DFT results

NiCo3Si8 in Pmmm, orthorhombic by PBEsol => longest distance from Ni to its first shell of neighbours 2.335 Å
Ge2HfN4 in Pm, monoclinic by PBEsol => mean distance from the Hf site to its 4 nearest neighbours 2.007 Å
Al2AsPO8 in P222, -1.6% biaxial strain in the (100) plane by optB88-vdW => calculated smallest direct gap 3.692 eV
MgSnO2 in P4mm by LDA => electron effective mass 0.51 electron masses
HfSi5C6 in P3m1, trigonal by PET-OMAD-S (machine-learned potential) => lowest optical phonon at the zone centre (negative if imaginary) -40.24 cm⁻¹
ZrN in P63/mmc, hexagonal, biaxial ε∥ = -1%, (11-20) plane by PBEsol (remark: doubtful) => mean Fermi velocity 4.787 10⁵ m/s
ScBAs2 in P3m1, trigonal by LDA => lowest optical phonon at the zone centre (negative if imaginary) -97.24 cm⁻¹
GeSSe in P3m1, trigonal by r²SCAN+rVV10 (remark: doubtful) => hole mass (harmonic mean over directions) 0.522 m_e
PtAuSn8 in C222, +1.2% biaxial strain in the (010) plane by PBE => energy relative to the unstrained cell 1.939 meV/atom, mean in-plane stress, positive in tension 1.153 GPa
Ga4PAs2Sb in Pm, monoclinic by PBE+D3(BJ) (remark: doubtful: it includes the strain energy of another functional's geometry) => formation energy -0.23 eV per atom
SiO2 in C2/c, monoclinic, under uniaxial strain of -4.5% in the [010] direction by Tersoff (force field) => volume 15.4 Å³ per atom; vs lab value: unstrained SiO2 (C2/c): volume = 17.22 Å³/atom (diffraction)
HfSSe in P-3m1, P-3m1 order with 12% unlike pairs by LDA (remark: doubtful: it includes the strain energy of another functional's geometry) => energy relative to the P3m1 order with 38% unlike pairs 2.299 meV/atom